Computed values

Zr₂VSi₂ (space group P4/mbm, #127) by r2SCAN => formation energy from the elements -0.8 eV/atom
Al6BAs7 (space group R3m), +2.25% biaxial strain in the (0001) plane, other dimensions held by r2SCAN => harmonic mean of the directional hole effective masses 0.191 m₀, elastic strain energy 12.54 meV/atom, direction-averaged in-plane stress σip (positive for tension) 3.923 GPa
Hf₅Bi₄ (space group I4/m, #87), +1.6% biaxial strain in the (001) plane, other dimensions held by LDA => average DOS within approximately ±0.2 eV of the Fermi level 0.984 states/eV per atom
C₁₀H₁₀Cl₂HgN₆O₂ (space group P1̄, #2) by HSE06+D3 => calculated smallest valence-to-conduction band gap at the same k-point 3.943 eV
Pb3Hf2S7 (space group I4/mmm) by r2SCAN => harmonic mean of the directional hole effective masses 0.897 m₀
Sn₃Ge₃Se₅Te (space group P3m1, #156) by MACE-MPA-0 (machine-learned potential) => lowest zone-center optical phonon frequency (negative if imaginary) 23.43 cm^-1
Mn₂MoN (space group R3m, #160) by LDA (remark: doubtful: it includes the strain energy of another functional's geometry) => formation energy from the elements -0.3 eV/atom
Ca₂GaNbO₆ (space group I4/m, #87) by HSE06 => calculated smallest valence-to-conduction band gap at the same k-point 5.350 eV
SrNiHgGa₂ (space group P4/mmm, #123) by PBEsol+SOC => calculated energy band gap 0.0 eV
PtC₂O₄ (space group P2₁/c, #14) by PBEsol => harmonic mean of the directional hole effective masses 1.561 m₀, median optical transition energy E_med 5.926 eV
MgTa₂S₄ (space group Pnnm, #58) by SOGGA => formation energy from the elements -1.3 eV/atom
TiIrCu₄ (space group F4̄3m, #216), +1.2% biaxial strain in the (001) plane by LDA => calculated energy band gap 0.0 eV
Al₇NSb₆ (space group I4̄m2, #119) by PET-OMat-S (machine-learned potential) => cell volume per atom 26 Å3/atom
PdCuPTe₂ (space group Cmc2₁, #36) by r2SCAN => crystallographic density Dx 6.916 g/cm^3, average distance from each atom to its closest neighbor 2.503 Å, cell parameter a 4.003 Å, unit-cell edge length b 17.35 Å, unit-cell edge length c 6.308 Å, average Pd-site bond length (6 nearest neighbors) 2.607 Å
Sr4Ru2CoNiSi4 (space group Aem2) by HSE06 => calculated energy band gap 0.0 eV
Hf₂MoSnTe₆S₂ (space group P2/m, #10) by rev-vdW-DF2 => cell volume per atom 28 Å3/atom
WO₃ (space group P4̄2₁m, #113) by SOGGA11 => cell volume per atom 14 Å3/atom; vs experiment: WO3 (P21/c): volume = 13.24 Å³/atom (diffraction)
TiPtAl₂ (space group P2₁/m, #11) by r2SCAN+rVV10 => cell volume per atom 15 Å3/atom
Ta₅C₄N (space group R3̄m, #166) by HSE06 => calculated energy band gap 0.0 eV
ordered Ni₃Al₀.₅Ga₀.₅Si₂ (space group P6/mmm, #191) by r2SCAN => incompressibility 175 GPa
In2SnF4 (space group I4/mmm), on the lattice of In2PbF4 by evGW0@r2SCAN => threshold energy for strong absorption (10 per micrometer) 3.595 eV, reflectivity at 589 nm 15.82 %, 589 nm refractive index 2.321, imaginary part of the refractive index at 589 nm 0.000, 193 nm refractive index 1.309, imaginary part of the refractive index at 193 nm 1.342
MnFeCoNi (space group R3m), +1.5% biaxial strain in the (0001) plane by PET-OMat-S (machine-learned potential) => cell volume per atom 11 Å3/atom
AsN₂F₅ (space group Immm, #71) by HSE06+D3 (remark: doubtful: two programs disagree under rev-vdW-DF2) => calculated smallest valence-to-conduction band gap at the same k-point 6.819 eV
C₁₂Cl₈AuN₅O₃ (space group C2, #5) by mTASK => calculated energy band gap 1.5 eV